NiAl [Pm-3m], (301) surface, unreconstructed, vicinal to Al-ended (100), lowest-energy edge termination in PBEsol at midway chemical potentials, whose least coordinated atom is Al with 8 neighbours, with 0.5 fewer Al atoms per period than the crystal and its terraces would have by RPBE on rescaled PBEsol geometries (remark: not checked against measurements) => workfunction 4.13 eV; vs observed: NiAl (CsCl structure (B2), Pm-3m): work function = 4.81 eV ((110) face, photoemission low-energy cutoff)
MoSi$_2$ (molybdenum disilicide), (1 1 -1) surface, C11b structure, unreconstructed, vicinal to (110), second lowest-energy edge termination in PBEsol at midway chemical potentials, whose least coordinated atom is Si with 5 neighbours, stoichiometric by r²SCAN+rVV10 on rescaled PBEsol geometries (remark: not checked against measurements) => workfunction 4.51 eV
TiN(111), with a full layer of O in the places of the next N, and H on one O in three by rev-vdW-DF2 (remark: an idealized termination) => workfunction 3.85 eV
W(110) with Co in a quarter of its top layer by r²SCAN+rVV10 (remark: the added element's arrangement is assumed) => workfunction 4.82 eV
tantalum (110) surface with a quarter of its top-layer atoms replaced by iridium by DFT-PBEsol (remark: the added element's arrangement is assumed) => workfunction 4.61 eV
bare RuAl(110) by r²SCAN+rVV10 => workfunction 4.82 eV
Ni(2 ML)/Cu(111) (pseudomorphic) by r²SCAN+rVV10 (remark: the added element's arrangement is assumed) => workfunction 4.86 eV
Al$_3$Ta (tantalum trialuminide) [No. 139], (101) surface plane, outer planes as cut: Al/Ta/Al/Al at depths of 0.0/0.9/1.8/2.6 Å, axes: 3.8 × 3.8 × 8.6 Å by optB88-vdW//rev-vdW-DF2 (remark: not checked against measurements) => workfunction 4.65 eV; vs observed: Al3Ta (phase not stated): work function = 3 eV (1500 K, approximate)
Al (aluminum) [No. 225], (100) surface plane, reconstruction not included by DFT-PBEsol (remark: not checked against measurements) => workfunction 4.32 eV; vs observed: work function = 4.2 eV (single crystal, (100) face, photoelectric)
Ir (iridium) [No. 225], (132) surface plane, vicinal to (111), no surface reconstruction by LDA on rescaled PBEsol geometries (remark: not checked against measurements) => workfunction 5.41 eV; vs observed: Ir (fcc, Fm-3m): work function = 5.27 eV (298 K)
Fe (iron) [No. 229], cleavage through a sheet of Ge on Fe sites in the (110) plane, germanium sheet concentration 4.55/nm², equivalent to 1 in every 4 primitive planar cells, neutral supercell, split at an interlayer distance of 1.97 Å and then relaxed, Ge on the exposed face by DFT-PBEsol => workfunction (of the face with Ge) 4.70 eV
PtAl$_2$ (platinum dialuminide) [No. 225], (110) surface plane by optB88-vdW//rev-vdW-DF2 (remark: not checked against measurements) => workfunction 4.70 eV